First-principles data

Measurements on CdS (P63mc) find a band gap of 2.5 eV. revTPSS gives cadmium(II) sulfide [#160] a theoretical minimum direct band gap of 1.290 eV.

B3PW91 gives CsBe4As3 [P4/mmm] (+3% uniaxial strain along [001], other dimensions held) a theoretical minimum direct band gap of 1.858 eV.

HSEsol predicts that Zr₃Si₅C₈ [#156] has a theoretical minimum direct band gap of 1.400 eV.

M05 gives scheelite strontium tungsten oxide [#88] (+4.5% shear strain between [001] and [100]) a theoretical minimum direct band gap of 7.164 eV.